ZrGe2SiO8 (Cmmm) was studied in SevenNet-l3i5+D3(BJ) (machine-learned potential), where its relative energy vs. Cmm2 ordering equals -9.793 meV atom⁻¹.

Within PW91, Na2LiInP2 (P-4m2) is found to have a ΔEf of -0.50 eV per atom.

CuAl (P-6m2, #187) (-1.5% strain applied along the [0001] axis) was studied in DFT (PBE) (remark: without LO-TO splitting), where its highest phonon wavenumber at q = 0 (without LO–TO splitting) equals 313 cm^-1.

Within DFT (r2SCAN), NaLiSb2Se4 (Pmm2, #25) (+1% strain applied along the [001] axis) is found to have a distance from lithium to the furthest atom in its first coordination sphere of 2.857 Å and a mean strain normal to the load axis of -0.153 %.

Within DFT (PBEsol), SnSiO4 (I-4m2) (remark: doubtful) is found to have a directional harmonic mean hole mass ⟨1/mh*⟩⁻¹ of 2.835 m0.

ordered GaSb0.75As0.25 (Cm, #8) (ε_biax = +1% in the (001) plane) was studied in DFT (PBE), where its energy relative to the unstrained structure equals 1.456 meV atom⁻¹ and its average in-plane normal stress (+ tensile, − compressive) equals 0.890 GPa.

PdHg (P2_13, #198) was studied in DFT (PBE), where its V/N equals 18.8 Å^3/atom. Experimentally, PdHg (P4/mmm) has a volume of 16.95 Å³/atom (diffraction).

Within DFT (r2SCAN), TaWS2Se2 (P3m1) (-2.4% biaxial strain in the (0001) plane) is found to have a density of states within about 0.2 eV of the Fermi energy of 0.416 states/eV per atom.

Y3TlP4 (Pm-3m, #221) was studied in DFT (PBEsol), where its B0 equals 85 GPa.

B2NP (P-6m2, #187) was studied in GFN1-xTB (tight binding) (remark: doubtful: it relaxed to a cell whose proportions differ from the given one's by over 8%), where its isotropic shear modulus μ (Hill approximation) equals 18.12 GPa, its Young's modulus (Voigt–Reuss–Hill average) equals 51.48 GPa, its elastic modulus C11 equals 402.6 GPa, its elastic modulus C12 equals 392.1 GPa, its elastic modulus C13 equals 12.01 GPa and its elastic modulus C33 equals 30.64 GPa.

Within DFT (PBEsol), NbTaRuCo5 (Pmm2) (at 5 GPa) is found to have a theoretical band gap of 0.00 eV.

Within HSE06@PBE, rutile SnO2 (P42/mnm) is found to have a theoretical Eg^dir of 2.698 eV. Experimentally, it has a band gap of 3.6 eV (tetragonal).

Within MACE-MPA-0 (machine-learned potential), zinc-blende SiGe (F-43m) is found to have a V/N of 21.7 Å^3/atom.

LiAuS (Fddd, #70) was studied in HSE06@PBE, where its theoretical band gap equals 2.14 eV.

Within DFT (r2SCAN), Ti3NiSi4 (Pmm2, #25) is found to have a density of states within about 0.2 eV of the Fermi energy of 0.507 states/eV per atom.

W2MoReS8 (P-6m2, #187) (applied [1-100]–[0001] shear of +1.5%) was studied in vdW-DF-C09, where its density of states within about 0.4 eV of the Fermi energy equals 0.252 states/eV per atom.

Fe2CoPd (P4/mmm) was studied in WC, where its magnetization M equals 1.89 μ_B/atom.

ordered Zr0.5Ti0.5N (P4/mmm, #123) was studied in DFT (PBEsol), where its Debye temperature from elastic constants equals 775.0 K.

Within PET-OMat-S (machine-learned potential), ε-FeSi (P213) is found to have a lowest q = 0 optical phonon frequency ν_opt (minus sign if imaginary) of 208.4 cm^-1.

ordered PdGa0.5Al1.5 (Fmm2, #42) was studied in PET-OMat-S (machine-learned potential), where its V/N equals 16.6 Å^3/atom.

Within GLLB-SC, a sheet of MoS2 (-1.6% uniaxial strain in its plane, at right angles to a shortest lattice vector) is found to have a theoretical Eg^dir of 2.552 eV.

Within DFT (PBE), Ba2SrZr3O9 (P4/mmm) is found to have a lowest q = 0 optical phonon frequency ν_opt (minus sign if imaginary) of -42.83 cm^-1.

BaPbZr2O6 (P4/mmm, #123) was studied in GLLB-SC, where its theoretical band gap equals 6.07 eV.

Within DFT (PBE), rock-salt NiO (remark: not the ground state) is found to have a magnetization M of 0.80 μ_B/atom.